DFT results

Within PET-MAD-S 1.6 (machine-learned potential), Cd5HgO6 (C2/m) is found to have a volume of 13.2 Å³ per atom.
Within r²SCAN, Al$_3$BiGaP$_3$ (#8) is found to have a volume of 22.9 Å³ per atom.
Within PBEsol, Cs2Sn2Bi2I3Br9 (P1) is found to have a volume of 44.5 Å³ per atom.
Within r²SCAN, As$_2$Hg (#98) is found to have a volume of 26.1 Å³ per atom.
Fe$_3$W (#221) was studied in EAM (force field), where its volume equals 12.2 Å³ per atom.
BiLuO$_2$ (#166) was studied in r²SCAN, where its volume equals 17.6 Å³ per atom.
Br$_4$CsGa (#62) was studied in PBEsol, where its volume equals 37.6 Å³ per atom.
Al$_3$NbPd$_2$ (#123) was studied in r²SCAN, where its volume equals 15.0 Å³ per atom.
Pb$_2$S$_2$SeSn$_2$Te (#38) was studied in rVV10, where its volume equals 28.9 Å³ per atom.
AgPtScZn (#216) was studied in PBEsol, where its volume equals 16.2 Å³ per atom.
Within SevenNet-0 (machine-learned potential), O$_5$TaV (#85) is found to have a volume of 13.8 Å³ per atom. When O5TaV (Pnma) is measured, the volume is 16.19 Å³/atom (diffraction).
Within PBEsol, BiBr$_6$CsSr (#149) is found to have a volume of 43.7 Å³ per atom.
Mo$_3$Ti$_5$ (#123) was studied in PET-OMAD-S (machine-learned potential), where its volume equals 15.7 Å³ per atom.
Within PET-OMat-S (machine-learned potential), arsenopyrite-type RhSb$_2$ is found to have a volume of 22.5 Å³ per atom. In experiments on it, the volume is 21.58 Å³/atom (diffraction).
Within PBEsol, Mg2Y (I41/amd) is found to have a volume of 25.6 Å³ per atom. As measured, Mg2Y (P63/mmc) has a volume of 25.47 Å³/atom (diffraction).
Within vdW-DF, Ir2Rh (P-3m1) is found to have a volume of 14.9 Å³ per atom.